According to HSE06, CdZn5S6 in R3 (+4.5% uniaxial strain along [11-20]) has a calculated VBM–CBM gap of 2.91 eV. At the PBEsol level, AgF<sub>6</sub>Ru in P-31c shows a maximum spin magnetic moment on a single atom of 1.664 μ_B. At the PBEsol level, Ba<sub>3</sub>Bi<sub>2</sub>Li<sub>2</sub>NaSb in Ima2 shows a density of 5.510 g/cc, a mean nearest-neighbour (NN) spacing of 3.267 Å, a lattice constant a of 10.02 Å, a lattice constant b of 14.48 Å and a cell parameter along the c axis of 8.213 Å. According to v2-sregTM, Au<sub>6</sub>MgPd in I4/mmm has a N(E) within ~0.2 eV of E<sub>F</sub> of 0.304 states/eV per atom. At the HSE06 level, Ag<sub>2</sub>Cu<sub>3</sub>Rh in Amm2 shows an atomic volume of 14.2 Å³ per atom. According to PBEsol+DMFT, MnNi6Sn in P4/mmm has a maximum PM-phase persistent d-shell moment of 3.478 μ_B and a largest instantaneous d-shell magnetic moment of 3.655 μ_B. At the PBEsol+DMFT level, Co<sub>3</sub>Pd in P-6m2 (on the lattice of Co3Ni) shows a calculated VBM–CBM gap of 0.00 eV. According to DD-r²SCANH, O<sub>10</sub>Sr<sub>4</sub>Zr<sub>3</sub> in I4/mmm (+2% uniaxial strain along [110]) has a calculated minimum vertical band gap of 5.934 eV. At the rVV10 level, C7H9NO2Se in P1 (remark: doubtful: the cell isn't fully relaxed) shows an atomic volume of 9.8 Å³ per atom. According to PBEsol, InSbSe2 in R-3m has an atomic volume of 26.1 Å³ per atom. At the r2SCAN level, BaO<sub>9</sub>Zr<sub>4</sub> in Pmmn (remark: doubtful) shows a directional harmonic mean hole mass ⟨1/m<sub>h</sub>*⟩⁻¹ of 7.377 m0. According to PBEsol+U, C15 LaOs<sub>2</sub> has a N(E) within ~0.2 eV of E<sub>F</sub> of 1.254 states/eV per atom. At the LDA level, CdPt4Zn3 in I4/mmm shows a N(E) within ~0.2 eV of E<sub>F</sub> of 0.228 states/eV per atom. At the HSE06 level, LiAgAl2Sn2Se8 in Imm2 shows a lattice constant a of 7.633 Å, a lattice constant b of 7.897 Å, a cell parameter along the c axis of 10.93 Å, a density of 5.230 g/cc and a mean nearest-neighbour (NN) spacing of 2.578 Å. At the HSE06 level, C<sub>2</sub>NbZr in P-3m1 shows a compression modulus of 282 GPa. According to r2SCAN, N<sub>12</sub>P<sub>6</sub>SZn<sub>4</sub> in I-43m (-4.5% uniaxial strain along [111], other dimensions held) has a strain energy per atom of 24.05 meV/atom and a uniaxial stress (tension positive) of -14.26 GPa. At the MACE-MPA-0 (machine-learned potential) level, Ba2Ca2As2O in I4/mmm shows a Voigt–Reuss–Hill shear modulus of 28.42 GPa, a Young's modulus E in the Hill approximation of 68.72 GPa, a C11 of 83.95 GPa, a C12 of 31.04 GPa, a C13 of 15.67 GPa and a C33 of 67.18 GPa. At the r2SCAN level, Hf<sub>2</sub>MgPt<sub>4</sub>Zn in R-3m (-1.2% uniaxial strain along [0001]) shows a N(E) within ~0.2 eV of E<sub>F</sub> of 0.451 states/eV per atom, a strain energy per atom of 1.342 meV/atom and a uniaxial stress (tension positive) of -2.290 GPa. At the r²SCAN+rVV10 level, Cr<sub>5</sub>Ta<sub>4</sub>V in P4/mmm shows a N(E) within ~0.2 eV of E<sub>F</sub> of 0.995 states/eV per atom. According to PBEsol, tetragonal Ni2Cu4Ti2B in I4/mmm, No. 139 has a density of 7.521 g/cc, a mean nearest-neighbour (NN) spacing of 2.110 Å, a lattice constant a of 5.215 Å, a cell parameter along the c axis of 7.764 Å and a mean radius of the first coordination shell around the copper site of 1.985 Å. According to HLE16, Br<sub>6</sub>CrMgRb in P312 (remark: doubtful) has a directional harmonic mean hole mass ⟨1/m<sub>h</sub>*⟩⁻¹ of 5.825 m0. According to SOGGA11, AsCrRh in P-62m (spins parallel) has a N(E) within ~0.2 eV of E<sub>F</sub> of 0.795 states/eV per atom, a spin polarization near E<sub>F</sub> of 46.79 % and a maximum spin magnetic moment on a single atom of 3.367 μ_B. In the lab, AsCrRh (P-62m) shows an ordered moment of 2.21 μB (for Cr, 3.5 K, neutron powder diffraction). At the r²SCAN+rVV10 level, TiV6Mn2 in C2/m shows an atomic volume of 12.7 Å³ per atom. According to PBEsol, HfRh in P4/mmm (on the lattice of TaRh) has a mean nearest-neighbour (NN) spacing of 2.774 Å and an average distance from the Hf site to its 12 nearest neighbors of 2.798 Å.